1. GeSiC2 (P3m1): GW (G0W0@PBEsol) theoretical direct band gap 4.790 eV
2. WMoTe4, sheet, +1% biaxial strain in its plane: optB86b-vdW strain energy per atom 2.328 meV atom⁻¹, avg. in-plane σ2D (tension > 0) 1.048 N/m
3. Hf2S3Se (P3m1), +3% biaxial strain in the (0001) plane: PBE+D3(BJ) hole eff. mass (directional harmonic avg.) 0.650 mₑ, strain energy per atom 17.68 meV atom⁻¹, mean in-plane stress σ∥ (positive = tensile) 4.345 GPa
4. TiSn3S8 (R-3m, #166), +2% [1-100] uniaxial strain: DFT (r2SCAN) cell parameter a 7.472 Å, cell parameter along the c axis 17.43 Å, crystal density 3.955 g cm⁻³, mean distance to the closest neighbouring atom 2.511 Å, minimum first-shell distance around Sn 2.563 Å, maximum first-shell Sn–neighbour separation r_max 2.595 Å
5. SnBiSbTe4 (I-4m2, #119): MACE-MPA-0 (machine-learned potential) lowest Γ-point phonon frequency excluding acoustic modes (imaginary reported as negative) -103.5 1/cm
6. SnGeS2Se2 (P3m1, #156): rVV10 bulk modulus 36 GPa
7. CaPbHf2O6 (P4/mmm): MACE-MPA-0 (machine-learned potential) bulk modulus 170 GPa
8. MgHg3S4 (Pm, #6): DFT (r2SCAN) theoretical energy gap 0.50 eV
9. ScPb2BiO6 (Amm2): LAK formation enthalpy -1.86 eV/atom
10. MnCoB2 (Pmn21), +2.4% uniaxial strain along [001]: CHGNet 0.3.0 (machine-learned potential) strain energy per atom 2.244 meV atom⁻¹, uniaxial normal stress (compression negative) 3.728 GPa
11. 2H-tungsten diselenide, (0001) biaxial strain, ε = -1.5%: MACE-MPA-0+D3(BJ) (machine-learned potential) atomic volume 20.1 A^3/atom [measured: unstrained WSe2 (P63/mmc): volume = 20.26 Å³/atom (diffraction)]
12. cubic perovskite yttrium orthoaluminate: DFT (r2SCAN) electron effective mass m* 0.47 mₑ